Calculated properties

r2SCAN meta-GGA run on Ni3SnO6 (space group R3) finished: largest on-site spin moment = 1.540 μB
DFT (PBEsol) run on B2 WMo (space group Pm-3m) finished: bulk modulus B = 304 GPa
GFN1-xTB (tight binding) run on GeSi3 (space group P3m1) finished: bulk modulus B = 81 GPa
DFT (PBE) run on GeSiCSn (space group Pmm2) finished: average DOS within approximately ±0.2 eV of the Fermi level = 0.368 states/eV per atom, ⟨v_F⟩ = 7.191 10⁵ m/s
PBE+D3(BJ) run on trigonal Hf₂SSe₂Te (space group P3m1), P3m1 order with 20% unlike pairs finished: average DOS within approximately ±0.4 eV of the Fermi level = 0.194 states/eV per atom
DFT (PBEsol) run on Fe3Ni (space group Fm-3m), at 3 GPa (remark: doubtful) finished: average DOS within approximately ±0.2 eV of the Fermi level = 1.223 states/eV per atom
DFT (PBE) run on monoclinic ZnCdSn₄O₆ (space group Cm), +0.75% biaxial strain in the (010) plane finished: maximum distance from O to its first-shell neighbors = 2.341 Å, relative change in the (010) interplanar spacing = -0.109 %
DFT (PBEsol) run on tetragonal Ba₂ZrTiO₆ (space group P4/mmm), at 8 GPa finished: atomic volume = 13.0 Å3/atom
DFT-LDA run on fluorite titanium(IV) oxide (space group Fm-3m) finished: atomic volume = 8.8 Å3/atom; vs experiment: TiO2 (P42/mnm): volume 10.40 Å³/atom (diffraction)
DFT (PBE) run on Fe₂SSe, freestanding sheet (remark: doubtful: the k-mesh, or the interpolation on it, may be too coarse) finished: vacuum work function = 4.52 eV
rev-vdW-DF2 run on Si7C4Ge3 (space group R3m), at 0.5 GPa finished: volumetric change = -0.554 %
DFT (PBE) run on rhombohedral Ga₃Al₄As₇ (space group R3m), R3m order with 14% unlike pairs finished: total energy with respect to the R3m configuration with 29% unlike-atom pairs = -0.728 meV atom⁻¹
DFT (PBE) run on rhombohedral lithium bismuthate (space group R-3c) (remark: doubtful) finished: direction-averaged hole mass m_h (harmonic mean) = 0.716 mₑ
PBE+D3(BJ) run on beta-GaS (space group P63/mmc) finished: wavenumber of the lowest-lying optical phonon at the Brillouin zone centre (negative if imaginary) = 22.97 cm^-1
r2SCAN meta-GGA run on hexagonal cadmium(II) telluride finished: effective mass of electrons = 0.09 mₑ; vs experiment: CdTe (zincblende, F-43m): electron mass 0.11 m_e (300 K)
DFT (PBEsol) run on trigonal Ta₂W₂MoN₅ (space group P3m1), +0.8% biaxial strain in the (0001) plane finished: atomic volume = 10.4 Å3/atom
DFT (PBEsol) run on orthorhombic HfWO₅ (space group Pmma) finished: maximum distance from Hf to its first-shell neighbors = 2.468 Å
DFT (PBE) run on trigonal Mg₃CdZn₂O₆ (space group P3m1), +1% biaxial strain in the (0001) plane finished: atomic volume = 13.1 Å3/atom
PET-MAD-S 1.6 (machine-learned potential) run on Al2S3 (space group R-3c) finished: wavenumber of the lowest-lying optical phonon at the Brillouin zone centre (negative if imaginary) = 171.4 cm^-1
PET-OMat-S (machine-learned potential) run on Pb2ZrTiO6 (space group I4mm), -0.75% biaxial strain in the (001) plane finished: atomic volume = 14.3 Å3/atom
HSE06 hybrid DFT run on monoclinic YAl₂Cu₃O₆ (space group C2/m) finished: calculated band gap E_g = 3.49 eV
HSE06@PBE run on trigonal Mg₂ZnO₃ (space group P-3m1) finished: calculated band gap E_g = 4.68 eV
vdW-DF2 run on rhombohedral Mg₂Zn₃O₅ (space group R3m), at 6 GPa finished: effective mass of electrons = 0.24 mₑ
r2SCAN meta-GGA run on hexagonal Pd₈In₃Sn (space group P-6m2), at 12 GPa finished: a-axis lattice constant = 4.446 Å, cell length c = 10.98 Å, calculated density = 11.62 g/cm^3, average nearest-neighbor distance = 2.626 Å, shortest Sn–neighbor distance in the first coordination shell = 2.567 Å, maximum distance from Sn to its first-shell neighbors = 2.910 Å
DFT (PBE) run on trigonal PbZn₂S₂Se (space group P3m1) finished: direction-averaged hole mass m_h (harmonic mean) = 1.883 mₑ
DFT (PBEsol) run on MgScGaO4 (space group R3m), -0.8% biaxial strain in the (0001) plane finished: a-axis lattice constant = 3.273 Å, cell length c = 25.24 Å, calculated density = 4.318 g/cm^3, average nearest-neighbor distance = 1.965 Å, shortest Ga–neighbor distance in the first coordination shell = 1.890 Å, maximum distance from Ga to its first-shell neighbors = 1.975 Å
PET-OMat-S+D3(BJ) (machine-learned potential) run on orthorhombic InAl₃As₄ (space group Amm2) finished: atomic volume = 24.1 Å3/atom
DFT-LDA run on trigonal Ba₃SrTa₂O₉ (space group P-3m1), -4.5% biaxial strain in the (0001) plane (remark: doubtful) finished: direction-averaged hole mass m_h (harmonic mean) = 1.211 mₑ
rigid-ion Morse (force field) run on MgNiCr4O8 (space group F-43m) finished: bulk modulus B = 188 GPa
DFT (PBE) run on orthorhombic Pb₂SnTiO₆ (space group Pmm2) finished: calculated band gap E_g = 2.20 eV
SevenNet-l3i5 (machine-learned potential) run on trigonal HfZr₃Ti₂N₆ (space group P-3m1), +2% uniaxial strain along [11-20] finished: atomic volume = 11.4 Å3/atom
r2SCAN meta-GGA run on monoclinic SrFe₃Ge₄O₁₂ (space group C2) finished: net magnetic moment μ = 0.20 μB/atom